First-principles data

Compound	Symmetry	Functional	Remark	Result	experiment
NaBr·2H2O	P21/c	r2SCAN+rVV10	-	dE_g/dP 155 meV/GPa; theoretical hydrostatic deformation potential of the gap (dE_g/dlnV) -3.07 eV; theoretical direct-gap volume deformation potential a_V -3.07 eV; incompressibility K 19.8 GPa	-
HoNbO4	C2/c	r2SCAN	4f levels left out	dE_g/dP -4.2 meV/GPa; theoretical hydrostatic deformation potential of the gap (dE_g/dlnV) 0.66 eV; incompressibility K 156 GPa	bulk modulus = 185 GPa (fergusonite, monoclinic, 300 K, high-pressure powder XRD)
Y2WO6	P42/mnm	r2SCAN	-	dE_g/dP 16.7 meV/GPa; theoretical hydrostatic deformation potential of the gap (dE_g/dlnV) -2.91 eV; theoretical direct-gap volume deformation potential a_V -2.91 eV; incompressibility K 174 GPa	-
Sr2InIrO6	No. 12	r2SCAN	-	dE_g/dP -7.9 meV/GPa; theoretical hydrostatic deformation potential of the gap (dE_g/dlnV) 1.24 eV; theoretical direct-gap volume deformation potential a_V 0.79 eV; logarithmic derivative of the magnetic moment with respect to volume 0.25; incompressibility K 157 GPa	-
GeO	No. 44	r2SCAN+rVV10	-	dE_g/dP -315 meV/GPa; theoretical hydrostatic deformation potential of the gap (dE_g/dlnV) 2.67 eV; theoretical direct-gap volume deformation potential a_V 2.78 eV; incompressibility K 8.5 GPa	-
CaLaGa3OS6	P21	r2SCAN	-	dE_g/dP 24.4 meV/GPa; theoretical hydrostatic deformation potential of the gap (dE_g/dlnV) -1.48 eV; theoretical direct-gap volume deformation potential a_V -0.94 eV; incompressibility K 60.9 GPa	-
BaAg6Te4	No. 8	r2SCAN+rVV10	-	dE_g/dP -81.5 meV/GPa; theoretical hydrostatic deformation potential of the gap (dE_g/dlnV) 3.27 eV; theoretical direct-gap volume deformation potential a_V 3.27 eV; incompressibility K 40.1 GPa	-
CrI2	No. 12	r2SCAN+U+rVV10	-	dE_g/dP -151 meV/GPa; theoretical hydrostatic deformation potential of the gap (dE_g/dlnV) 2.34 eV; theoretical direct-gap volume deformation potential a_V 1.91 eV; logarithmic derivative of the magnetic moment with respect to volume 0.09; incompressibility K 15.5 GPa	-
V2Ru3Ge2	No. 160	r2SCAN	-	dE_g/dP -4.0 meV/GPa; theoretical hydrostatic deformation potential of the gap (dE_g/dlnV) 0.91 eV; theoretical direct-gap volume deformation potential a_V 0.12 eV; incompressibility K 229 GPa	-
berthierite (FeSb2S4)	No. 62	r2SCAN	-	dE_g/dP 4.8 meV/GPa; theoretical hydrostatic deformation potential of the gap (dE_g/dlnV) -0.14 eV; theoretical direct-gap volume deformation potential a_V -0.29 eV; logarithmic derivative of the magnetic moment with respect to volume 0.08; incompressibility K 29.5 GPa	bulk modulus = 37.2 GPa (single crystal, 295 K, single-crystal X-ray diffraction to 8 GPa)
LaTiO3	No. 167	r2SCAN+U	-	dE_g/dP -15.1 meV/GPa; theoretical hydrostatic deformation potential of the gap (dE_g/dlnV) 2.69 eV; logarithmic derivative of the magnetic moment with respect to volume 0.46; incompressibility K 178 GPa	-
TaV2O6	No. 38	r2SCAN+U	-	dE_g/dP -20.9 meV/GPa; theoretical hydrostatic deformation potential of the gap (dE_g/dlnV) 4.43 eV; theoretical direct-gap volume deformation potential a_V 4.43 eV; logarithmic derivative of the magnetic moment with respect to volume 0.23; incompressibility K 212 GPa	-
CuBSeS	No. 9	r2SCAN	-	dE_g/dP -19.6 meV/GPa; theoretical hydrostatic deformation potential of the gap (dE_g/dlnV) 2.15 eV; theoretical direct-gap volume deformation potential a_V 2.15 eV; incompressibility K 109 GPa	-
C16H14CoN4O2S2	P-1	r2SCAN+rVV10	-	dE_g/dP -46.1 meV/GPa; theoretical hydrostatic deformation potential of the gap (dE_g/dlnV) 0.53 eV; theoretical direct-gap volume deformation potential a_V 0.37 eV; logarithmic derivative of the magnetic moment with respect to volume -0.03; incompressibility K 11.5 GPa	-
AuAsO4	No. 15	r2SCAN	-	dE_g/dP 51.0 meV/GPa; theoretical hydrostatic deformation potential of the gap (dE_g/dlnV) -1.08 eV; theoretical direct-gap volume deformation potential a_V -1.37 eV; incompressibility K 21.1 GPa	-
CdTe	No. 176	r2SCAN+rVV10	-	dE_g/dP 133 meV/GPa; theoretical hydrostatic deformation potential of the gap (dE_g/dlnV) -3.89 eV; theoretical direct-gap volume deformation potential a_V -3.89 eV; incompressibility K 29.3 GPa	CdTe (F-43m): pressure slope of the gap = 80 meV/GPa; CdTe (zincblende, F-43m): bulk modulus = 42 GPa
double perovskite Sr2CdTeO6	-	r2SCAN	-	dE_g/dP 58.0 meV/GPa; theoretical hydrostatic deformation potential of the gap (dE_g/dlnV) -7.47 eV; theoretical direct-gap volume deformation potential a_V -6.78 eV; incompressibility K 129 GPa	-
RbLiBr2	Cmcm	r2SCAN+rVV10	-	dE_g/dP 48.9 meV/GPa; theoretical hydrostatic deformation potential of the gap (dE_g/dlnV) -0.89 eV; theoretical direct-gap volume deformation potential a_V -0.89 eV; incompressibility K 18.3 GPa	-
KAg2PS4	No. 121	r2SCAN	-	dE_g/dP -30.2 meV/GPa; theoretical hydrostatic deformation potential of the gap (dE_g/dlnV) 1.15 eV; theoretical direct-gap volume deformation potential a_V 5.33 eV; incompressibility K 38.2 GPa	-
C8H12NNaO10	No. 2	r2SCAN+rVV10	-	dE_g/dP -29.4 meV/GPa; theoretical hydrostatic deformation potential of the gap (dE_g/dlnV) 0.60 eV; theoretical direct-gap volume deformation potential a_V -0.02 eV; incompressibility K 20.5 GPa	-
C8H8Br2CoN4	No. 98	r2SCAN+rVV10	-	dE_g/dP -21.9 meV/GPa; theoretical hydrostatic deformation potential of the gap (dE_g/dlnV) 0.43 eV; theoretical direct-gap volume deformation potential a_V 0.40 eV; logarithmic derivative of the magnetic moment with respect to volume -0.01; incompressibility K 19.6 GPa	-
Ba2SrF6	No. 71	r2SCAN	-	dE_g/dP 64.2 meV/GPa; theoretical hydrostatic deformation potential of the gap (dE_g/dlnV) -4.17 eV; theoretical direct-gap volume deformation potential a_V -4.17 eV; incompressibility K 64.9 GPa	-
tetragonal YOF	P4/nmm	r2SCAN	-	dE_g/dP -8.1 meV/GPa; theoretical hydrostatic deformation potential of the gap (dE_g/dlnV) 0.74 eV; theoretical direct-gap volume deformation potential a_V 0.66 eV; incompressibility K 91.7 GPa	-
BiMg2ScO6	No. 146	r2SCAN	-	dE_g/dP 28.6 meV/GPa; theoretical hydrostatic deformation potential of the gap (dE_g/dlnV) -4.36 eV; theoretical direct-gap volume deformation potential a_V -4.49 eV; incompressibility K 152 GPa	-
Sr4P2IBr	No. 166	r2SCAN+rVV10	-	dE_g/dP -87.4 meV/GPa; theoretical hydrostatic deformation potential of the gap (dE_g/dlnV) 2.93 eV; theoretical direct-gap volume deformation potential a_V 2.82 eV; incompressibility K 33.6 GPa	-
BaGa2As2O7	No. 155	r2SCAN	-	dE_g/dP -7.2 meV/GPa; theoretical hydrostatic deformation potential of the gap (dE_g/dlnV) 0.46 eV; theoretical direct-gap volume deformation potential a_V -0.42 eV; incompressibility K 63.8 GPa	-
Ga2TeSeS	No. 9	r2SCAN+rVV10	-	dE_g/dP -4.6 meV/GPa; theoretical hydrostatic deformation potential of the gap (dE_g/dlnV) 0.14 eV; theoretical direct-gap volume deformation potential a_V -0.24 eV; incompressibility K 30.9 GPa	-
AgAsO3	No. 12	r2SCAN	-	dE_g/dP 7.3 meV/GPa; theoretical hydrostatic deformation potential of the gap (dE_g/dlnV) -0.86 eV; theoretical direct-gap volume deformation potential a_V -0.86 eV; incompressibility K 117 GPa	-
olivine-type CoPO4	-	r2SCAN+U	-	dE_g/dP 15.1 meV/GPa; theoretical hydrostatic deformation potential of the gap (dE_g/dlnV) -0.91 eV; theoretical direct-gap volume deformation potential a_V -1.15 eV; logarithmic derivative of the magnetic moment with respect to volume 0.03; incompressibility K 59.9 GPa	-
Eu4OCl6	No. 186	r2SCAN+rVV10	-	dE_g/dP 59.0 meV/GPa; theoretical hydrostatic deformation potential of the gap (dE_g/dlnV) -2.56 eV; theoretical direct-gap volume deformation potential a_V -2.62 eV; logarithmic derivative of the magnetic moment with respect to volume 0.01; incompressibility K 43.4 GPa	-
SbSBr	No. 62	r2SCAN+rVV10	-	dE_g/dP -48.3 meV/GPa; theoretical hydrostatic deformation potential of the gap (dE_g/dlnV) 1.09 eV; theoretical direct-gap volume deformation potential a_V -0.05 eV; incompressibility K 22.6 GPa	-
La5Ir2O12	C2/m	r2SCAN	-	dE_g/dP -1.3 meV/GPa; theoretical hydrostatic deformation potential of the gap (dE_g/dlnV) 0.18 eV; theoretical direct-gap volume deformation potential a_V 0.18 eV; logarithmic derivative of the magnetic moment with respect to volume -0.01; incompressibility K 139 GPa	-